MACE-MPA-0 (machine-learned potential) gives Ti2PtAl3 [R-3m, No. 166] (remark: without LO-TO splitting) a highest Γ-point phonon frequency of 417 1/cm.

rVV10 predicts that C7BrF4N [Pna21] (at 2 GPa) has a volume per atom of 12.4 Å^3/atom. Experiment gives C7BrF4N (Pna21) at ambient pressure a volume of 14.34 Å³/atom (180 K, diffraction).

GFN1-xTB (tight binding) predicts that bismuth monotelluride [P6_3/mmc, No. 194] has an energy difference ΔE vs. the rock salt (B1) structure of 56.98 meV atom⁻¹.

SevenNet-0 (machine-learned potential) predicts that Ca4Mg2As2BiSb [Cm] (-0.5% uniaxial strain along [001]) has a strain energy of 0.086 meV atom⁻¹ and a uniaxial stress (+ tensile, − compressive) of -0.201 GPa.

HSE06 gives high-pressure clinoenstatite (magnesium metasilicate) ((100) in-plane biaxial strain of -1%) a computed E_gap of 6.67 eV. Experimentally, unstrained MgSiO3 (enstatite, Pbca) has a band gap of 8.8 eV (300 K, normal-incidence specular reflectance).

PET-OMat-S+D3(BJ) (machine-learned potential) gives In3GaTeSe3 [R3m, No. 160] (uniaxial strain ε = -1.6% along [11-20]) a strain energy of 1.263 meV atom⁻¹ and a uniaxial stress (+ tensile, − compressive) of -0.871 GPa.

LDA gives HgSnSeTe [P3m1] a DOS within ~0.2 eV of EF of 0.256 states/eV per atom.

SevenNet-0 (machine-learned potential) gives BaSiAs2O8 [C2/m] a compression modulus of 66 GPa.

r²SCAN0 gives delafossite CuAlO2 [R-3m] (+2% uniaxial strain along [0001]) a computed smallest valence-to-conduction band gap at the same k-point of 4.989 eV.

PBEsol predicts that Zr4FeNiSb2 [Pm, No. 6] (in the Zr4FeNiAs2 lattice) has a computed E_gap of 0.00 eV.

PBEsol gives U2Nb [P6/mmm, No. 191] a DOS within ~0.2 eV of EF of 1.497 states/eV per atom, an average vF of 2.291 10⁵ m/s, a G_Hill of 116.0 GPa, an E_VRH of 281.5 GPa, an elastic stiffness constant C11 of 325.3 GPa and an elastic stiffness constant C12 of 93.97 GPa.

HSE06+BSE gives magnesium orthogermanate [I-42d, No. 122] ((001) in-plane biaxial strain of +3%) an index of refraction n at a wavelength of 589 nm accounting for electron-hole attraction of 1.791. In the lab, unstrained Mg2GeO4 (Fd-3m) shows a refractive index of 1.769 (powder, at 589 nm, grain immersion in white light).

PBEsol predicts that Zr3Mn2Cu [Cmmm, No. 65] has a DOS within ~0.2 eV of EF of 0.998 states/eV per atom.

LAK gives MnFe15 [Pm-3m, No. 221] a total magnetic moment per atom of 2.75 μ_B/atom.

r²SCAN+rVV10 predicts that W2V2STe7 [P3m1, No. 156] has a computed E_gap of 0.00 eV.

GW (G0W0 from r²SCAN) predicts that Li4Sr4Bi3Sb [I4mm, No. 107] has a computed smallest valence-to-conduction band gap at the same k-point of 1.485 eV.

r2SCAN predicts that pyrite-type SiN2 ((001) in-plane biaxial strain of +2.4%) has a volume per atom of 7.6 Å^3/atom.

r2SCAN gives La2Cr2C3 [C2/m] (on the lattice of La2Mo2C3) a computed E_gap of 0.00 eV.

MACE-MPA-0 (machine-learned potential) gives FePd3 [I4/mmm, No. 139] (remark: without LO-TO splitting) a highest Γ-point phonon frequency of 200 1/cm.

MACE-MPA-0 (machine-learned potential) predicts that Ba2Au5Sb2P [P-4m2, No. 115] has a formation energy of -0.47 eV per atom.

BEEF-vdW predicts that MnFePtCo [Imm2] (-1.2% uniaxial strain along [100]) has a total magnetic moment per atom of 0.00 μ_B/atom.

rev-vdW-DF2 gives TiPt2S2Se4 [Cm, No. 8] (in the ZrPt2S2Se4 lattice) an electron effective mass of 0.44 m0.

r2SCAN predicts that PbGe14Si [P3m1, No. 156] (at p = 2 GPa) has a lattice parameter a of 4.004 Å, a lattice constant c of 26.51 Å, a density ρ of 5.651 g/cm3, a mean distance to the closest neighbouring atom of 2.442 Å, a minimum first-shell coordination distance d_min of Pb of 2.601 Å and a longest Pb–neighbour distance in the first coordination sphere of 2.700 Å.

PET-OMAD-S (machine-learned potential) gives HfTiSnS6 [P3m1, No. 156] (remark: doubtful: it includes the strain energy of another functional's geometry) a formation energy of -1.11 eV per atom.

SevenNet-0 (machine-learned potential) gives IrCu12Ga3 [P4/mmm, No. 123] (remark: without LO-TO splitting) a highest Γ-point phonon frequency of 217 1/cm.

HSE06 gives Zr5Se8Te2 [P3m1, No. 156] a DOS within ~0.4 eV of EF of 0.143 states/eV per atom.

mBEEF gives Ba2CuFeO3S [P4/nmm] (-3.6% biaxial strain in the (100) plane, other dimensions held) a DOS within ~0.4 eV of EF of 0.140 states/eV per atom, an electron spin polarization in an energy window around EF of -44.73 % and a largest atomic spin magnetic moment of 3.984 μB.

r2SCAN gives CrAsS4 [C2/m] (started as C2) a computed E_gap of 0.65 eV.

PBEsol gives Zn9Ni2Au [P4/mmm] a DOS within ~0.4 eV of EF of 0.307 states/eV per atom.

HSE06 gives In2AlP2As [P3m1, No. 156] a lattice parameter a of 4.112 Å, a lattice constant c of 20.23 Å, a density ρ of 4.413 g/cm3, a mean distance to the closest neighbouring atom of 2.485 Å, a minimum first-shell coordination distance d_min of P of 2.358 Å and a longest P–neighbour distance in the first coordination sphere of 2.564 Å.

LDA predicts that Ta2NbMo3 [I4/mmm, No. 139] (I4/mmm-ordered, unlike-pair fraction 67%) has a DOS within ~0.4 eV of EF of 0.752 states/eV per atom.

PBEsol gives SrZnGeSe4 [Ama2, No. 40] a formation energy of -0.90 eV per atom.